Benchmark for Sr5Al9 (R-3m)

Lattice constant c
- calculated, GGA-PBE: 35.72 Å
- experiment: 35.71 Å (diffraction)

Lattice constant a
- calculated, GGA-PBE: 5.866 Å
- experiment: 5.881 Å (diffraction)

Volume
- calculated, PET-OMAD-S (machine-learned potential): 24.51 Å³/atom
- calculated, r²SCAN: 25.23 Å³/atom
- calculated, PET-MAD-S 1.6 (machine-learned potential): 25.21 Å³/atom
- calculated, GGA-PBE: 25.34 Å³/atom
- experiment: 25.47 Å³/atom (diffraction)